Compound	Symmetry	Case	Method	Remark	Result	experiment
rhombohedral BaCaGaPt	R3m	-	DFT-PBEsol	-	softest optical mode frequency at q = 0 (negative if unstable) 60.20 cm-1; phonon-limited basal-plane resistivity at room temperature 54.65 μΩ cm; c-axis ρ_e-ph at room temperature 94.71 μΩ cm; λ_e-ph 0.537; 300 K electron mean free path 3.365 nm	-
rhombohedral Ag₃As₂Cs₃	R3̄m	in the unit cell of Cs₃Ag₃P₂	hybrid DFT (HSE06)	-	theoretical band gap 1.97 eV	-
hexagonal Ca₂Cl₆Sr	P6̄2m	-	DFT-PBEsol	doubtful: the cell is unstable against strain in DFT	second-order elastic constant C11 32.00 GPa; second-order elastic constant C12 79.44 GPa; second-order elastic constant C13 30.99 GPa; second-order elastic constant C33 59.52 GPa; second-order elastic constant C44 23.24 GPa	-
CrB-type molybdenum monoboride	-	-	MACE-MPA-0 (machine-learned potential)	-	softest optical mode frequency at q = 0 (negative if unstable) 172.5 cm-1	-
Ba2NF	R-3m	-	DFT (r2SCAN)	-	cell volume per atom 22.9 A^3/atom	-
tetragonal AlInNi₂Pt₂Ti₂	P4̄m2	+1% uniaxial strain parallel to [001]	rev-vdW-DF2	-	density of electronic states g(E) within roughly 0.2 eV on either side of the Fermi level 0.825 states/eV per atom	-
monoclinic Ag₂Al₂SSe₃	C2	-	optPBE-vdW	-	m_e* 0.15 m0	-
tetragonal CCr₂LaSi₂	P4/mmm	-	PBEsol+DMFT	-	maximum PM-phase persistent d-shell moment 0.633 Bohr magnetons; highest instantaneous on-site magnetic moment of the d electrons 1.991 Bohr magnetons; ratio of the quasiparticle effective mass to the band mass 1.638	-
rhombohedral metallic silver	R3̄m	-	DFT (r2SCAN)	doubtful	average electron speed at the Fermi level 13.82 10⁵ m/s	-
orthorhombic Al₄CuRu₃	Pmmm	-	hybrid DFT (HSE06)	-	theoretical band gap 0.00 eV	-
cubic AlIrRhZn	F4̄3m	-	r2SCAN-L	-	cell volume per atom 13.6 A^3/atom	-
Ca2PdAu	Fm-3m	-0.5% biaxial strain in the (110) plane	SOGGA	without LO-TO splitting	maximum zone-center phonon frequency (no LO-TO splitting) 222 cm-1	-
Ca4Zn3CdSi4	Imm2	-	DFT-PBEsol	-	transverse elastic wave velocity in the polycrystal 3.288 km s⁻¹; Debye temperature from elastic wave velocities 392.2 K	-
orthorhombic lanthanum orthotantalate	-	under biaxial strain of -3% in the (100) plane	DFT (r2SCAN)	-	cell volume per atom 13.1 A^3/atom	unstrained LaTaO4 (Cmc21): volume 13.72 Å³/atom (diffraction)
cubic CuMoNbZr	F4̄3m	-	SCAN	-	density of electronic states g(E) within roughly 0.2 eV on either side of the Fermi level 0.831 states/eV per atom; average electron speed at the Fermi level 3.963 10⁵ m/s	-
cubic monogermane	I4̄3m	-	HSE06+D3	doubtful: two programs disagree under rev-vdW-DF2	cell volume per atom 15.7 A^3/atom	-
trigonal C₃Si₂Ta	P3m1	-	DFT (LDA)	-	density of electronic states g(E) within roughly 0.2 eV on either side of the Fermi level 0.422 states/eV per atom	-
La2S2Se	Immm	-	DFT (r2SCAN)	-	density 4.195 g/cm3; average nearest-neighbor distance ⟨d_NN⟩ 2.907 Å; lattice parameter a 4.334 Å; b 5.564 Å; length of lattice vector c 13.82 Å; mean La-site bond distance (CN = 6) 2.933 Å	-
trigonal I₆NaRb₂Rh	P3̄m1	-	r2SCAN+D3(BJ)	-	static dielectric constant κ 7.6	-
Rb3AuI2	I4/mmm	-	DFT-PBEsol	-	softest optical mode frequency at q = 0 (negative if unstable) 16.86 cm-1; direction-averaged optical dielectric constant 3.134; directionally averaged long-wavelength refractive index 1.770; extraordinary minus ordinary refractive index -0.006	-
rhombohedral Rb₄SeTe	R3̄m	under biaxial strain of -1.2% in the (112̄0) plane	DFT (r2SCAN)	-	cell volume per atom 47.1 A^3/atom	-
tetragonal Hg₃Te₅Zn₂	I4̄m2	-1.2% uniaxial strain parallel to [001]	DFT-PBEsol	without LO-TO splitting	maximum zone-center phonon frequency (no LO-TO splitting) 178 cm-1	-
rhombohedral Ga₂LuN₅Sc₂	R3̄m	-	PET-OMAD-S (machine-learned potential)	without LO-TO splitting	maximum zone-center phonon frequency (no LO-TO splitting) 666 cm-1	-
Ba3Ti2S7	I4/mmm	at 2 GPa	DFT (LDA)	-	density of electronic states g(E) within roughly 0.4 eV on either side of the Fermi level 0.261 states/eV per atom	-